First-principles data

formula	symmetry	functional	remark	result	measured
γ-CuI	F-43m, cubic	PBE	-	volume per atom 28.1 Å^3/atom	volume = 29.08 Å³/atom (diffraction)
zabuyelite (Li2CO3)	C2/c, monoclinic	LDA	-	total (electronic + ionic) dielectric constant 5.5	static permittivity = 4.9 (291 K, at 200 kHz)
orthorhombic Cd1 Cs1 Te3 Tm1	Cmcm, orthorhombic	vdW-DF2	4f levels left out	computed direct band gap 1.43 eV	band gap = 2.01 eV (orthorhombic)
perovskite KNiF3	-	LDA	-	polycrystalline shear modulus G 47.5 GPa; tensile modulus (isotropic) 123 GPa; ν (polycrystalline) 0.299; C11 195 GPa; C12 55.8 GPa; C13 55.8 GPa	shear modulus = 45.6 GPa (perovskite, 298 K, Hill average of measured single-crystal constants, ultrasonic pulse), Poisson's ratio = 0.273 (perovskite, 298 K, Hill average of measured single-crystal constants, ultrasonic pulse)
Ni2ZrSn	Fm-3m	rev-vdW-DF2	-	lattice parameter a 6.277 Å	a = 6.276 Å (diffraction)
skutterudite CoAs3	-	LAK	-	bulk modulus K 102 GPa	bulk modulus = 101 GPa (skutterudite)
V2CAs MAX phase	-	BLYP	-	spin magnetic moment of V 0.00 μB	-
α-BeH2	Ibam	RPBE, Reuss's bound, as under hydrostatic pressure	-	bulk modulus K 16 GPa	-
Sb2O3	Fd-3m	r²SCAN+rVV10	-	lattice parameter a 11.096 Å	a = 11.152 Å (senarmontite, cubic, 299 K)
hexagonal Ga3 Sc5	P63/mcm, hexagonal	BEEF-vdW	-	lattice parameter a 8.124 Å; cell length c 5.936 Å	a = 8.067, c = 6.036 Å (Si3Mn5 type)
rock salt LiBr	-	r²SCAN+D4	-	total (electronic + ionic) dielectric constant 13.3	static permittivity = 13.295 (300 K)
B2 TiCo	Pm-3m	rev-vdW-DF2	-	ΔH_f -0.41 eV/atom	formation enthalpy = -82.6 kJ/mol (298 K, direct synthesis calorimetry)
cubic ZrO2	-	revTPSS	-	transverse optical phonon frequency at the Γ point 252 cm-1	zone-centre TO phonon = 354 cm⁻¹ (fluorite)
Ca3Al2Si3O12 garnet	-	revPBE	-	volume per atom 10.9 Å^3/atom	volume = 10.37 Å³/atom (100 K, diffraction)
ZrCl4	P2/c	PBE	-	ΔH_f -1.86 eV/atom	formation enthalpy = -980.52 kJ/mol (polycrystal, 298.15 K, chlorination calorimetry)
Ni2SiO4 spinel	-	PBE+U	-	lattice parameter a 8.164 Å	a = 8.044 Å (296 K, diffraction)